Calculations on barium thiocyanate [C2/c] with the RPA on formation and cohesion (on r2SCAN's orbitals) yield a ΔE<sub>f</sub>^RPA of -0.56 eV per atom and a cohesive energy in the random-phase approximation of 4.99 eV per atom.
With the RPA on formation and cohesion (on r2SCAN's orbitals), we obtain for double perovskite lanthanum magnesium titanate (remark: from hcp Ti) a ΔE<sub>f</sub>^RPA of -3.51 eV per atom.
With the RPA on formation and cohesion (on r2SCAN's orbitals), we obtain for TaMoB2 [Amm2] a ΔE<sub>f</sub>^RPA of -0.69 eV per atom and a cohesive energy in the random-phase approximation of 7.09 eV per atom.
With the RPA on formation and cohesion (on r2SCAN's orbitals), we obtain for Ba8As5H [C2] (remark: from grey As) a ΔE<sub>f</sub>^RPA of -1.21 eV per atom.
Calculations on Sc3In [Pm-3m] with the RPA on formation and cohesion (on r2SCAN's orbitals) (remark: from fcc In) yield a ΔE<sub>f</sub>^RPA of -0.264 eV per atom.
Calculations on calcium ferrite-type CaAl<sub>2</sub>O<sub>4</sub> with the RPA on formation and cohesion (on r2SCAN's orbitals) yield a ΔE<sub>f</sub>^RPA of -3.37 eV per atom and a cohesive energy in the random-phase approximation of 5.92 eV per atom. Experimentally, CaAl2O4 (orthorhombic) has a formation enthalpy of -2326 kJ/mol.
With the RPA on formation and cohesion (on r2SCAN's orbitals), we obtain for Al<sub>3</sub>CuLa [I4mm] a ΔE<sub>f</sub>^RPA of -0.51 eV per atom.
Calculations on Ba2SrO3 [P-3m1] with the RPA on formation and cohesion (on r2SCAN's orbitals) yield a ΔE<sub>f</sub>^RPA of -2.86 eV per atom and a cohesive energy in the random-phase approximation of 4.94 eV per atom.
Calculations on Ti<sub>3</sub>Zn<sub>2</sub> [I4/mmm] with the RPA on formation and cohesion (on r2SCAN's orbitals) (remark: from hcp Ti) yield a ΔE<sub>f</sub>^RPA of -0.16 eV per atom.
With the RPA on formation and cohesion (on r2SCAN's orbitals), we obtain for layered LiCoO2 [R-3m] (remark: from ferromagnetic hcp Co) a ΔE<sub>f</sub>^RPA of -1.691 eV per atom. Experimentally, it has a formation enthalpy of -678.1 kJ/mol (powder, 298 K, high-temperature oxide melt drop solution calorimetry).
With the RPA on formation and cohesion (on r2SCAN's orbitals), we obtain for C<sub>2</sub>CaCo [Amm2] (remark: from ferromagnetic hcp Co) a ΔE<sub>f</sub>^RPA of -0.07 eV per atom.
With the RPA on formation and cohesion (on r2SCAN's orbitals), we obtain for CaGa [Cmcm] a ΔE<sub>f</sub>^RPA of -0.46 eV per atom and a cohesive energy in the random-phase approximation of 2.60 eV per atom.